Simulation summary

Ti₅Ga₄ (space group P6₃/mcm, no. 193) / GGA-PBE / enthalpy of formation: -0.4 eV atom⁻¹
CdHfN2 (space group P3m1) / r²SCAN / computed electronic band gap: 1.4 eV
Fe3AlC (space group R-3m), double counting: fixed, kelvin: 600 / PBEsol+DMFT at 600 K with a fixed double counting / magnetic-ion contribution to the states at the poorer edge of the DMFT gap (0 if there is no gap or a wide band sets it): 0.0 %
CsCrF₄ (space group P6̄2m, no. 189) / r2SCAN+rVV10 / mean atomic volume: 17 Å^3/atom; vs experimental value: volume = 17.28 Å³/atom (293 K, diffraction)
RbVCoH6 (space group C2/m) / r²SCAN (remark: the magnetic order is undecided) / maximum atomic magnetic moment μ_max: 1.71 μ_B / magnetization: 0.02 T / magnitude of the spin polarisation P at the Fermi energy: 46 % / lowest energy among non-FM spin configurations, referenced to FM: -1 meV per magnetic atom
Bi2Sn3Br6 (space group R-3m) / vdW-DF-cx / mean atomic volume: 34 Å^3/atom
Cs₂RbYBr₆ (space group P2₁/c, no. 14) / r2SCAN+rVV10 / mean atomic volume: 40 Å^3/atom
Pr5CuBi3 (space group P63/mcm) / r²SCAN (remark: 4f moments left out; the magnetic order is undecided) / magnetization M: 0.1 μB per atom
Co₃Ni₂Rh (space group Amm2, no. 38), double counting: fixed, kelvin: 600 / PBEsol+DMFT at 600 K with a fixed double counting / magnetic-ion contribution to the states at the poorer edge of the DMFT gap (0 if there is no gap or a wide band sets it): 0.0 %
L10 VIr / r²SCAN / density: 14.71 g/cm³ / decomposition energy ΔE_d (compound minus competing phases): 42 meV/atom / cohesive energy per atom: 6.46 eV atom⁻¹ / DOS at the Fermi level: 0.78 per eV per atom
Co4Ge2P7S3 (space group P1) / r²SCAN / density: 4.80 g/cm³ / decomposition energy ΔE_d (compound minus competing phases): 112 meV/atom / cohesive energy per atom: 4.09 eV atom⁻¹
CsCuPdF₆ (space group Imma, no. 74) / r²SCAN / maximum atomic magnetic moment μ_max: 0.99 μ_B / magnetization: 0.00 T / magnitude of the spin polarisation P at the Fermi energy: 100 % / lowest energy among non-FM spin configurations, referenced to FM: -104 meV per magnetic atom
V₄Mo₃Sn (space group Im3̄m, no. 229) / GGA-PBE / density: 8.40 g/cm³ / cohesive energy per atom: 5.49 eV atom⁻¹ / DOS at the Fermi level: 0.58 per eV per atom
NaCuHfSe3 (space group Cmcm) / r2SCAN+rVV10 / magnetization M: 0.0 μB per atom
BaHg(CO3)2 (space group P21/c) / r²SCAN / mean atomic volume: 16 Å^3/atom
Ba₅(Se₃)(HF₂)₂F₆ (space group P1, no. 1) / r2SCAN+rVV10 / magnetization M: 0.0 μB per atom
Th2ReOs3 (space group R-3m) / r²SCAN / magnetization M: 0.0 μB per atom
K4WO4Te (space group P3m1) / HSE / computed direct gap E_g^dir: 3.07 eV
BeHF (space group C2/m, no. 12) / r2SCAN+rVV10 / mean atomic volume: 11 Å^3/atom
Na₂Pb₆Te₇ (space group Fm3̄m, no. 225) / r2SCAN+rVV10 / computed electronic band gap: 0.0 eV
CaCo₂P₂ (space group I4/mmm, no. 139) / r²SCAN / mean atomic volume: 14 Å^3/atom
BaLa₂Hg₆ (space group P6/mmm, no. 191) / r²SCAN / mean atomic volume: 28 Å^3/atom
TlBa2TaO6 (space group Fm-3m) / r2SCANh / mean atomic volume: 15 Å^3/atom
monoclinic Sm₂O₃ / r²SCAN / density: 7.72 g/cm³ / decomposition energy ΔE_d (compound minus competing phases): 14 meV/atom; vs experimental value: density = 7.43 g/cm³ (monoclinic)